Formula	Space group	Case	measured	Functional	Remark	Result
Ba₂SrZr₃O₉	Pmm2, no. 25	-	-	rigid-ion Morse (force field)	doubtful	modulus of rigidity (Hill average) 102.5 GPa; Hill-averaged Young's modulus 258.5 GPa; Poisson's ratio νH in the Hill approximation 0.262; longitudinal sound velocity vl (polycrystalline) 7.336 km s⁻¹; polycrystalline transverse sound velocity 4.169 km s⁻¹; θD^el 564.0 K
ordered YSc₀.₅In₀.₅N₂	Cm, no. 8	+2% biaxial strain in the (001) plane	-	GGA-PBEsol	-	elastic strain energy 9.930 meV atom⁻¹; average in-plane stress (tensile positive) 5.451 GPa
TiRuP	P6̄2m, no. 189	-	-	revPBE	-	electronic density of states near the Fermi level (within about 0.2 eV) 0.771 states/eV per atom
Sc₂BiFeO₆	R3, no. 146	+3% biaxial strain in the (11-20) plane	-	GGA-PBEsol	-	total magnetic moment per atom 0.50 μB/atom
Fe4Co3Mn	Im-3m	-	-	PET-OMat-S (machine-learned potential)	-	bulk elastic modulus 195 GPa
ordered CdSn₀.₅Ge₀.₅O₃	R3, no. 146	+0.8% biaxial strain in the (0001) plane	-	HSE06@PBE	-	calculated minimum direct band gap 2.588 eV
K₂PtC₂	P3̄m1, no. 164	-	a = 5.123 Å (298 K, neutron powder diffraction)	GGA-PBE	-	a 5.214 angstrom; unit cell dimension c 5.221 angstrom; ρ 4.016 g/cm^3; average distance from each atom to its closest neighbor 2.128 angstrom
ordered LiTa₀.₅Nb₀.₅O₃	R3̄, no. 148	-	-	HSE06@PBE	-	calculated electronic band gap 4.84 eV
PbTaCSn	P3m1, no. 156	-	-	GGA-PBEsol	-	volume 21.1 Å3/atom
PbSiBi₂	P3m1, no. 156	-	-	PET-MAD-S 1.6 (machine-learned potential)	without LO-TO splitting	highest Γ-point phonon frequency 242 cm⁻¹
Cu₂PbSnS₅	P3m1, no. 156	at 0.5 GPa	-	rev-vdW-DF2	-	volume 19.2 Å3/atom
RuAgO₃	Fd3̄m, no. 227	-	-	DFT-LDA	-	volume 12.1 Å3/atom
cubic zirconium nitride	-	-	volume = 11.99 Å³/atom (diffraction)	PET-OMat-S (machine-learned potential)	-	volume 12.1 Å3/atom
H2TiTeO6	R-3	-	-	MACE-MPA-0 (machine-learned potential)	-	lowest ω_opt(Γ) (< 0 if imaginary) -1340 cm⁻¹
Mo₃InSe₃	P6₃/m, no. 176	+1.5% uniaxial strain along [11-20]	-	GGA-PBE	-	volume 23.2 Å3/atom
CsRbSCl₆	P4₂/mmc, no. 131	-	-	GGA-PBEsol	-	ρ 3.074 g/cm^3; average distance from each atom to its closest neighbor 2.587 angstrom; a 7.079 angstrom; unit cell dimension c 9.985 angstrom